r²SCAN run on wolframite-type indium orthoniobate (remark: without LO-TO splitting) finished: top zone-centre optical mode = 807 cm⁻¹ [experiment: highest zone-centre phonon = 817 cm⁻¹ (powder, Raman spectroscopy)]
r2SCAN+rVV10 run on GeBr2 (P-3m1) (remark: without LO-TO splitting) finished: top zone-centre optical mode = 197 cm⁻¹
r²SCAN run on Na2PtCl4 (P4/m) (remark: without LO-TO splitting) finished: top zone-centre optical mode = 330 cm⁻¹
r²SCAN run on PbHgO2 (R-3m) (remark: without LO-TO splitting) finished: top zone-centre optical mode = 630 cm⁻¹
r²SCAN run on RbAgBi2O4 (P-3m1) (remark: without LO-TO splitting) finished: top zone-centre optical mode = 564 cm⁻¹
r²SCAN run on LaTmO3 (Pnma) (remark: without LO-TO splitting) finished: top zone-centre optical mode = 636 cm⁻¹
r²SCAN run on Rb2KTlF6 (Fm-3m) (remark: without LO-TO splitting) finished: top zone-centre optical mode = 496 cm⁻¹
r2SCAN+rVV10 run on ScTeCl (Cmcm) (remark: without LO-TO splitting) finished: top zone-centre optical mode = 298 cm⁻¹
r2SCAN+rVV10 run on Zn2(NH2)F3 (Pc) (remark: without LO-TO splitting) finished: top zone-centre optical mode = 3490 cm⁻¹
r2SCAN+rVV10 run on CsBiTi2O6 (P4/mmm) (remark: without LO-TO splitting) finished: top zone-centre optical mode = 1009 cm⁻¹
r²SCAN run on strontium zirconium oxide (Pnma) (remark: without LO-TO splitting) finished: top zone-centre optical mode = 787 cm⁻¹
r2SCAN+rVV10 run on RhVO4 (I41md) (remark: without LO-TO splitting) finished: top zone-centre optical mode = 820 cm⁻¹
r2SCAN+rVV10 run on NaBeSb (P63/mmc) (remark: without LO-TO splitting) finished: top zone-centre optical mode = 534 cm⁻¹
r²SCAN run on calcium thiocyanate (C2/c) (remark: without LO-TO splitting) finished: top zone-centre optical mode = 2088 cm⁻¹
r²SCAN run on calcium carbonate (R32) (remark: without LO-TO splitting) finished: top zone-centre optical mode = 1413 cm⁻¹ [experiment: CaCO3 (Pnma): highest zone-centre phonon = 1575 cm⁻¹ (298 K, Raman spectroscopy)]
r2SCAN+rVV10 run on TlC2N3 (Cmcm) (remark: without LO-TO splitting) finished: top zone-centre optical mode = 2311 cm⁻¹
r²SCAN run on Tl2Se3 (C2/c) (remark: without LO-TO splitting) finished: top zone-centre optical mode = 252 cm⁻¹
r2SCAN+rVV10 run on Ca2CdAs2 (Cmc21) (remark: without LO-TO splitting) finished: top zone-centre optical mode = 248 cm⁻¹
r2SCAN+rVV10 run on Rb2MoSe4 (Pnma) (remark: without LO-TO splitting) finished: top zone-centre optical mode = 367 cm⁻¹
r²SCAN run on Na2ZnSnO4 (P2/m) (remark: without LO-TO splitting) finished: top zone-centre optical mode = 576 cm⁻¹
r²SCAN run on Li4Sr3Ge2N6 (C2/m) (remark: without LO-TO splitting) finished: top zone-centre optical mode = 750 cm⁻¹
r2SCAN+rVV10 run on RbSrCl3 (R-3) (remark: without LO-TO splitting) finished: top zone-centre optical mode = 199 cm⁻¹
r²SCAN run on PtGeSe (P213) (remark: without LO-TO splitting) finished: top zone-centre optical mode = 248 cm⁻¹
r²SCAN run on sodium tetrathioarsenate (P-421c) (remark: without LO-TO splitting) finished: top zone-centre optical mode = 422 cm⁻¹